Calculated properties

Within band alignment in G0W0 (on r²SCAN's bands), the (0001) surface of TlSbO3 [R-3] is found to have an IP (G0W0) of 6.52 eV and a depth of the G0W0 conduction band minimum below the vacuum level at the most stable surface of 2.41 eV.

Within PBE, TiC/1.8 nm HfO2/0.7 nm SiO2 (O plane: 3 N, contact plane: 3 Al + 1 Ga) is found to have a V_T of 0.606 V, a base-10 logarithm of the gate leakage current density of -5.64 A/cm², an effective work function of 4.81 eV and an ideal work of separation of 5.71 J/m².

Within r2SCAN, Ac4Sb3 [I-43d] is found to have a V/N of 36.6 Å^3/atom.

Within HSE06+D3, BiCdO2Br [Amm2] is found to have an E_form of -1.15 eV/atom.

B2 ScRh (111) [Pm-3m] was studied in PBE, where its electron work function equals 3.64 eV.

Within HSE06+D3, Nb2MoO6(SeO3)(SeO4) [C2] is found to have a total magnetic moment per atom of 0.00 Bohr magnetons per atom.

In the lab, BeAl2O4 (Pnma) shows a band gap of 9.0 eV (chrysoberyl, single crystal). chrysoberyl (BeAl2O4) was studied in G₀W₀@r²SCAN, where its lowest direct E_g^QP (G0W0 from r2SCAN) equals 9.99 eV and its energy of the minimum direct gap above E_g in r²SCAN-based G₀W₀ equals 0.00 eV.

Rh2P [Fm-3m] was studied in r²SCAN+rVV10, where its total magnetic moment per atom equals 0.00 Bohr magnetons per atom.

In the lab, HgF2 (Fm-3m) shows a volume of 14.17 Å³/atom (diffraction). fluorite-type HgF2 was studied in r2SCAN, where its V/N equals 14.2 Å^3/atom.

The (0001) face of brucite (Mg(OH)2) was studied in r²SCAN+rVV10, where its ionization energy equals 4.73 eV.

Within r2SCAN, FeSi2 [Fm-3m] is found to have a total magnetic moment per atom of 0.00 Bohr magnetons per atom.

Within r2SCAN, LaTc2B2 [Fddd] is found to have a largest site-resolved magnetic moment of 0.44 μ_B, a saturation magnetic polarisation J_s of 0.19 T, a magnitude of the spin polarisation P at the Fermi energy of 0.0 % and a magnetic energy difference ΔE = E_other − E_FM (lowest-energy other order) of 17 meV per magnetic atom.